First-principles data

RbCsMgBrCl3 (I4mm), +2% biaxial strain in the (001) plane by PET-OMAD-S (machine-learned potential) (remark: without LO-TO splitting) → maximum zone-center phonon frequency (no LO-TO splitting) 281 cm⁻¹
BaPt2Zn2 (I4/mmm), at 1 GPa by CHGNet 0.3.0 (machine-learned potential) (remark: without LO-TO splitting) → maximum zone-center phonon frequency (no LO-TO splitting) 146 cm⁻¹
InAl3P2As2 (R3m), at 6 GPa by DFT (r2SCAN) (remark: without LO-TO splitting) → maximum zone-center phonon frequency (no LO-TO splitting) 489 cm⁻¹
GaAl4BP6 (Cm) by DFT (PBEsol) (remark: without LO-TO splitting) → maximum zone-center phonon frequency (no LO-TO splitting) 662 cm⁻¹
TaAu2 (I4/mmm) by MACE-MPA-0 (machine-learned potential) (remark: without LO-TO splitting) → maximum zone-center phonon frequency (no LO-TO splitting) 143 cm⁻¹
CuHg2InTe4 (Cm) by vdW-DF3-opt1 (remark: without LO-TO splitting) → maximum zone-center phonon frequency (no LO-TO splitting) 175 cm⁻¹
Al2Se2ClBr (Cm) by BLYP+D3 (remark: without LO-TO splitting) → maximum zone-center phonon frequency (no LO-TO splitting) 525 cm⁻¹
Pd6In3Tl2Ga (Cmmm) by DFT (PBEsol) (remark: without LO-TO splitting) → maximum zone-center phonon frequency (no LO-TO splitting) 197 cm⁻¹
LuCu4In (F-43m), +3.6% biaxial strain in the (001) plane by PET-MAD-S 1.6 (machine-learned potential) (remark: without LO-TO splitting) → maximum zone-center phonon frequency (no LO-TO splitting) 262 cm⁻¹
NaLi2V3O6 (Cm), on the lattice of NaLi2Nb3O6 by PET-OMAD-S (machine-learned potential) (remark: without LO-TO splitting) → maximum zone-center phonon frequency (no LO-TO splitting) 610 cm⁻¹
Cd2Ge2AsP3 (C2), +2% uniaxial strain along [100] by PET-OMat-S (machine-learned potential) (remark: without LO-TO splitting) → maximum zone-center phonon frequency (no LO-TO splitting) 344 cm⁻¹
CdZn2S3 (P3m1) by DFT (PBEsol) (remark: without LO-TO splitting) → maximum zone-center phonon frequency (no LO-TO splitting) 339 cm⁻¹
BaAuInGe2 (I4mm) by hybrid DFT (HSE06) (remark: without LO-TO splitting) → maximum zone-center phonon frequency (no LO-TO splitting) 169 cm⁻¹
CsKPdC2 (P3m1) by DFT (LDA) (remark: without LO-TO splitting) → maximum zone-center phonon frequency (no LO-TO splitting) 1858 cm⁻¹
c-boron arsenide, +3% uniaxial strain along [001], other dimensions held by DFT (r2SCAN) (remark: without LO-TO splitting) → maximum zone-center phonon frequency (no LO-TO splitting) 677 cm⁻¹; vs observed: unstrained BAs (zinc blende, F-43m): highest zone-centre phonon 698 cm⁻¹ (single crystal, 294 K, Raman spectroscopy)
Ti2CuAl3 (Cmmm) by DFT (PBEsol) (remark: without LO-TO splitting) → maximum zone-center phonon frequency (no LO-TO splitting) 358 cm⁻¹
HfZrN (Cmmm) by DFT (PBEsol) (remark: without LO-TO splitting) → maximum zone-center phonon frequency (no LO-TO splitting) 567 cm⁻¹
TiNbAl2 (P4/mmm) by PET-OMat-S (machine-learned potential) (remark: without LO-TO splitting) → maximum zone-center phonon frequency (no LO-TO splitting) 309 cm⁻¹
YGe3 (Cmcm) by HISS (remark: without LO-TO splitting) → maximum zone-center phonon frequency (no LO-TO splitting) 265 cm⁻¹
InGa4As2Sb3 (Imm2), +2% biaxial strain in the (001) plane, other dimensions held by MACE-MPA-0+D3(BJ) (machine-learned potential) (remark: without LO-TO splitting) → maximum zone-center phonon frequency (no LO-TO splitting) 224 cm⁻¹
Fr2KLaI6 (Fm-3m) by DFT (PBEsol) (remark: without LO-TO splitting) → maximum zone-center phonon frequency (no LO-TO splitting) 150 cm⁻¹
Li2GeF6 (lithium hexafluorogermanate) (P-31m) by DFT (PBEsol) (remark: without LO-TO splitting) → maximum zone-center phonon frequency (no LO-TO splitting) 591 cm⁻¹
CaAgTeCl (R-3m) by HSE06+D3 (remark: without LO-TO splitting) → maximum zone-center phonon frequency (no LO-TO splitting) 224 cm⁻¹
CdHgZn2Se4 (Cm), +2% uniaxial strain along [100] by DFT (r2SCAN) (remark: without LO-TO splitting) → maximum zone-center phonon frequency (no LO-TO splitting) 207 cm⁻¹
TiVC2 (R-3m) by hybrid DFT (HSE06) (remark: without LO-TO splitting) → maximum zone-center phonon frequency (no LO-TO splitting) 775 cm⁻¹
HfTiZnCu (P4mm) by DFT (PBEsol) (remark: without LO-TO splitting) → maximum zone-center phonon frequency (no LO-TO splitting) 261 cm⁻¹
LaPtP (I4_1md) by PET-MAD-S 1.6 (machine-learned potential) (remark: without LO-TO splitting) → maximum zone-center phonon frequency (no LO-TO splitting) 294 cm⁻¹
α-Ti (P63/mmc), -2.4% biaxial strain in the (10-10) plane by HISS (remark: without LO-TO splitting) → maximum zone-center phonon frequency (no LO-TO splitting) 204 cm⁻¹
Hg2SeTe (P3m1), on the lattice of Cd2SeTe by DFT (PBEsol) (remark: without LO-TO splitting) → maximum zone-center phonon frequency (no LO-TO splitting) 173 cm⁻¹
HfPtS3Te (P3m1) by r²SCAN+rVV10 (remark: without LO-TO splitting) → maximum zone-center phonon frequency (no LO-TO splitting) 329 cm⁻¹
BaSrAu2P2 (P-3m1), on the lattice of BaSrAg2P2 by hybrid DFT (HSE06) (remark: without LO-TO splitting) → maximum zone-center phonon frequency (no LO-TO splitting) 174 cm⁻¹
CuAl (Pm-3m), +2.4% biaxial strain in the (001) plane by HISS (remark: without LO-TO splitting) → maximum zone-center phonon frequency (no LO-TO splitting) 250 cm⁻¹